Computed values

- monoclinic ordered SiS0.5Se1.5 (Cm): r2SCAN+D3(BJ) electron band mass 0.78 m_0
- trigonal MgKAsCl6 (P312): GGA-PBEsol theoretical E_gap 3.6 eV
- tetragonal CuSrSeF (P4/nmm), uniaxial strain ε = +2% along [110]: r²SCAN volume 18 Å^3/atom; vs measured: unstrained CuSrSeF (P4/nmm): volume 18.25 Å³/atom (diffraction)
- B1 CsF, uniaxial strain ε = -0.8% along [001]: PET-OMAD-S (machine-learned potential) E_strained − E_unstrained 0.222 meV atom⁻¹, uniaxial stress σ (positive in tension) -0.344 GPa
- monoclinic Cs2CaCd2Se4 (cesium calcium cadmium selenide) (C2/m), (010)-plane biaxial strain: -2%: r²SCAN (remark: without LO-TO splitting) highest Γ-point phonon frequency 215 cm-1
- tetragonal La-Ag-Al compound LaAg2Al2 (I4/mmm), under 3 GPa: GGA-PBEsol (remark: without LO-TO splitting) highest Γ-point phonon frequency 366 cm-1
- NbAs2 (C2/m), -1.5% biaxial strain in the (100) plane: GGA-PBEsol (remark: without LO-TO splitting) highest Γ-point phonon frequency 301 cm-1; vs measured: unstrained NbAs2 (monoclinic, C2/m): highest zone-centre phonon 300 cm⁻¹ (single crystal, 10 K, polarized Raman scattering)
- YCuTe2 (Cm): GGA-PBEsol cell length a 7.426 Å, cell length b 4.293 Å, lattice parameter c 6.777 Å, density 6.267 g cm⁻³, average nearest-neighbor distance ⟨dNN⟩ 2.673 Å, average Te nearest-neighbor distance 2.570 Å
- Ca3GaO (Pm-3m): HSE volume 22 Å^3/atom
- hexagonal Pd-Ni compound PdNi5 (P-6m2): WC theoretical E_gap 0.0 eV
- orthorhombic ordered Sr2Sb0.5As0.5 (Cmcm): PET-OMAD-S (machine-learned potential) (remark: without LO-TO splitting) highest Γ-point phonon frequency 156 cm-1
- orthorhombic SiSe2 (Ibam): r2SCAN+rVV10 volume 28 Å^3/atom; vs measured: volume 28.28 Å³/atom (diffraction)
- tetragonal ScZr4NbSi4 (scandium zirconium niobium silicide) (P4/m): r²SCAN theoretical E_gap 0.0 eV
- tetragonal Co-Pd-Pt compound Co2Pd5Pt (I4/mmm): r²SCAN theoretical E_gap 0.0 eV
- FeCoNi2 (P4/mmm): HSE volume 11 Å^3/atom
- monoclinic GeSnS3Se (Pm): evGW@r2SCAN theoretical E_gap 1.6 eV
- rhombohedral CoNbO3 (cobalt niobium oxide) (R-3): revPBE0 volume 11 Å^3/atom
- tetragonal MgGeP2 (I-42d), +2.25% shear deformation between [100] and [001]: MACE-MPA-0 (machine-learned potential) lowest zone-center optical phonon frequency (negative if imaginary) 104.8 cm-1
- tetragonal Sr2NbO4 (strontium niobium oxide) (I4/mmm), under 10 GPa: r²SCAN cell length a 3.931 Å, lattice parameter c 12.42 Å, density 5.747 g cm⁻³, average nearest-neighbor distance ⟨dNN⟩ 2.097 Å, d_min(Sr–first shell) 2.344 Å, largest Sr–ligand distance in the first coordination shell 2.344 Å
- tetragonal Sc-Zr-Sn compound ScZrSn (I4mm): OFR2 (remark: doubtful: it relaxed to a cell whose proportions differ from the given one's by over 8%) near-Fermi-level density of states (DOS, window half-width ≈ 0.2 eV) 1.330 states/eV per atom, ⟨vF⟩ 2.499 10⁵ m/s
- ZrW2Mo2C5 (P3m1): GGA-PBEsol intrinsic resistivity at 300 K 25 uOhm cm
- trigonal CaAl2C2 (calcium aluminum carbide) (P-3m1), under 4 GPa: GGA-PBEsol volume 13 Å^3/atom
- Y4PNS2 (P2/m): r2SCAN+SOC volume 20 Å^3/atom
- trigonal KPS2 (P-3m1): LDA lowest zone-center optical phonon frequency (negative if imaginary) -84.49 cm-1